DFT results

- A15 GeNb3, uniaxially strained by +1.5% along [110]: LDA mean atomic volume 16.3 Å³ per atom; vs observed: unstrained GeNb3 (Pm-3n): volume = 17.25 Å³/atom (diffraction)
- hexagonal Ti2Sn intermetallic (P6_3/mmc, #194): optB88-vdW mean atomic volume 18.2 Å³ per atom; vs observed: volume = 17.81 Å³/atom (diffraction)
- wurtzite MgSe, uniaxially strained by -0.75% along [11-20]: SevenNet-0+D3(BJ) (machine-learned potential) mean atomic volume 25.9 Å³ per atom
- tetragonal cadmium zinc selenide (CdZn3Se4) (P-4m2, #115): PBEsol+U mean atomic volume 23.4 Å³ per atom
- rhombohedral mercury zinc selenide (Hg3ZnSe4) (R3m, #160): PBEsol mean atomic volume 27.2 Å³ per atom
- ilmenite-type O3SiZn (R-3, #148), uniaxially strained by -2.25% along [1-100]: rigid-ion Morse (force field) mean atomic volume 9.0 Å³ per atom; vs observed: unstrained O3SiZn (C2/c): volume = 11.05 Å³/atom (diffraction)
- tetragonal Br2PSbSr4 (I-4m2, #119), pressurized to 4 GPa: MACE-MPA-0 (machine-learned potential) mean atomic volume 31.0 Å³ per atom
- tetragonal CoNi2 intermetallic (I4/mmm, #139): mBEEF mean atomic volume 10.5 Å³ per atom
- monoclinic CSi3 (C2/m, #12), +1.5% biaxial strain parallel to (001): LDA mean atomic volume 14.7 Å³ per atom
- rhombohedral ILaS (R-3m, #166): rev-vdW-DF2 mean atomic volume 35.1 Å³ per atom
- Nb2Pt (I4/mcm), +1.6% biaxial strain in the (001) plane: HISS+SOC mean atomic volume 17.8 Å³ per atom
- trigonal C3GeMoTi (P3m1, #156): MS-B86bl mean atomic volume 12.8 Å³ per atom
- monoclinic radium strontium tungsten oxide (Ra2SrWO6) (C2/m, #12): PBEsol mean atomic volume 16.1 Å³ per atom
- orthorhombic barium magnesium sulfide (BaMg2S3) (Immm, #71): r2SCAN mean atomic volume 23.1 Å³ per atom
- trigonal Al2AsIn4N5 (P3m1, #156): PBEsol mean atomic volume 15.6 Å³ per atom
- Ga7NP3As3 (R3m): GFN1-xTB (tight binding) mean atomic volume 21.7 Å³ per atom
- trigonal HfSeTe (P3m1, #156): rVV10 mean atomic volume 28.4 Å³ per atom
- tetragonal sodium nitride (NaN3) (P4/mmm, #123): r2SCAN mean atomic volume 13.2 Å³ per atom
- trigonal lutetium hafnium nitride (Lu2HfN3) (P-3m1, #164): r2SCAN mean atomic volume 12.6 Å³ per atom
- orthorhombic TiPt2 intermetallic (Cmcm, #63): EAM (force field) mean atomic volume 15.8 Å³ per atom
- rhombohedral AsGa8P7 (R3m, #160): r2SCAN mean atomic volume 20.5 Å³ per atom
- hexagonal CSeTiZr (P-6m2, #187): MACE-MPA-0 (machine-learned potential) mean atomic volume 15.1 Å³ per atom
- trigonal Mo2Zn intermetallic (P-3m1, #164): HSE06 mean atomic volume 15.0 Å³ per atom
- fluorite-type PtAl2 (Fm-3m): r2SCAN mean atomic volume 17.2 Å³ per atom; vs observed: volume = 17.20 Å³/atom (diffraction)